Computed values

[PBE] indium gallium nitride (In₃GaN₄) (P3m1, no. 156), +1.6% strain applied along the [0001] axis: a-axis lattice constant = 3.479 Å, cell parameter along the c axis = 11.55 Å, density ρ = 6.447 g/cm3, nearest-neighbor distance averaged over all atoms = 2.104 Å, shortest N nearest-neighbour distance = 1.964 Å, distance from N to its farthest first-shell neighbor = 2.220 Å
[PBE] AsNbO4 (Pnna): density ρ = 4.604 g/cm3, nearest-neighbor distance averaged over all atoms = 1.840 Å, a-axis lattice constant = 5.533 Å, lattice constant b = 11.87 Å, cell parameter along the c axis = 5.094 Å, average distance from the As site to its 4 nearest neighbors = 1.998 Å
[MACE-MPA-0+D3(BJ) (machine-learned potential)] gray selenium (Se) (remark: doubtful: it relaxed to a cell whose proportions differ from the given one's by over 8%): volume = 28.7 Å3/atom [measured: volume = 26.10 Å³/atom (diffraction)]
[PBEsol] Be₃MgS₂Se₂ (R3m, no. 160): volume = 17.5 Å3/atom
[PBEsol] tantalum tungsten molybdenum nitride (Ta₄WMo₃N₈) (C2/m, no. 12): E_form = -0.89 eV atom⁻¹
[LAK] scandium aluminum nitride (Sc₂AlN₃) (Immm, no. 71), using the Sc₂GaN₃ cell parameters: m_e* = 0.38 m_0
[PBE0@PBE] vacancy-ordered double perovskite rubidium hexabromostannate(IV) (Fm3̄m, no. 225): calculated band gap = 2.98 eV
[WC] cobalt dichloride, free-standing 2D crystal, uniaxial strain ε_xx = +2%, x ∥ shortest lattice vector: magnetization M = 1.00 μ_B/atom
[r²SCAN] indium sesquioxide (Pbcn, no. 60): a-axis lattice constant = 7.991 Å, lattice constant b = 5.527 Å, cell parameter along the c axis = 5.622 Å, density ρ = 7.427 g/cm3, nearest-neighbor distance averaged over all atoms = 2.146 Å, shortest interatomic distance involving In = 2.139 Å [measured: a = 7.929, b = 5.482, c = 5.59 Å (powder, on the paper's own axes); In2O3 (bixbyite, Ia-3): density = 7.12 g/cm³ (theoretical density from X-ray cell)]
[PBEsol] lead tin titanium oxide (Pb₂SnTiO₆) (P4/mmm, no. 123): lowest optical-branch frequency at the BZ center (negative for an imaginary mode) = -170.0 1/cm
[WC] Ni2AgSn (Fm-3m): electronic DOS in a window of about ±0.2 eV centered on the Fermi energy = 0.552 states/eV per atom, average band velocity magnitude at E_F = 6.303 10⁵ m/s
[PBE] GaAlNSb (P3m1, no. 156): electronic DOS in a window of about ±0.2 eV centered on the Fermi energy = 0.271 states/eV per atom